Computed values

Experiment gives La2NiMnO6 (P21/c) a saturation moment per atom of 0.42 μB (polycrystal, magnetization at 5 K).
Task: estimate the r2SCAN+U result for lanthanum nickel manganite [C2/m].
Answer: net magnetization 0.50 T

Task: estimate the DFT-r2SCAN result for K2Pt(CN)4Br2 [P21/c].
Answer: calculated min. direct gap (incl. SOC) 2.21 eV

Task: estimate the DFT-HSE06 result for CsCdCmTe3 [Cmcm].
Answer: calculated minimum direct band gap 2.35 eV and bandgap calculated with spin–orbit coupling (SOC) 1.89 eV

Q: What does DFT-r2SCAN give for La2 Ni1 Pa1 S5 [Cmc2$_1$]?
A: The E$_f$ is -2.01 eV atom⁻¹.

Q: What does r2SCAN+SOC give for K1 O6 Se2 Tl3 [C2/m]?
A: The SOC-corrected r2SCAN band gap is 2.90 eV.

Q: What does r2SCAN+rVV10 give for Cs1 H2 Rb1 Se2 [Pm]?
A: The E$_f$ is -0.83 eV atom⁻¹.

In the lab, NaTaO3 (orthorhombic perovskite, Pnma) shows a formation enthalpy of -1378 kJ/mol (powder, 298 K, oxide melt solution calorimetry with thermochemical cycle).
Q: What does DFT-r2SCAN give for tetragonal NaTaO3 [P4/mbm]?
A: The E$_f$ is -2.89 eV atom⁻¹.

Q: What does DFT-r2SCAN give for Er1 Rh2 Si2 [I4/mmm]?
A: The intensity reflection coefficient at 450 nm is 43 %, the intensity reflection coefficient at 550 nm is 55 %, the intensity reflection coefficient at 633 nm is 57 % and the intensity reflection coefficient at 650 nm is 59 %.

Task: estimate the DFT-r2SCAN result for La2 Ru1 Zn1 [P2$_1$/m].
Answer: plasma frequency ω$_p$ 2.94 eV, RMS Fermi velocity 3.36 ×10⁵ m/s, product of electrical resistivity ρ and carrier mean free path λ 21.2 ×10⁻¹⁶ Ω m², lowest Drude plasma frequency 2.54 eV, highest plasma frequency ω$_p$ in any direction 3.37 eV and resistivity × MFP along the best axis 17.4 ×10⁻¹⁶ Ω m²

Task: estimate the r2SCAN+rVV10 result for Ba3TiAs3 [Cmce].
Answer: magnetic moment 0.13 μB per atom

Task: estimate the DFT-r2SCAN result for SrAg8In3 [R3m].
Answer: E$_f$ -0.09 eV atom⁻¹

Q: What does r2SCAN+rVV10 give for Cs2 P3 Se6 [P2$_1$/c]?
A: The DOS effective mass m$_d$* of the conduction band is 0.93 m_e, the effective density of states in the conduction band at 300 K is 2.2e+19 cm⁻³, the CB1–CB2 separation is 0.00 eV, the effective hole mass is 2.1 m_e, the effective hole mass for density of states calculations is 3.1 m_e and the effective valence band density of states (300 K) is 1.4e+20 cm⁻³.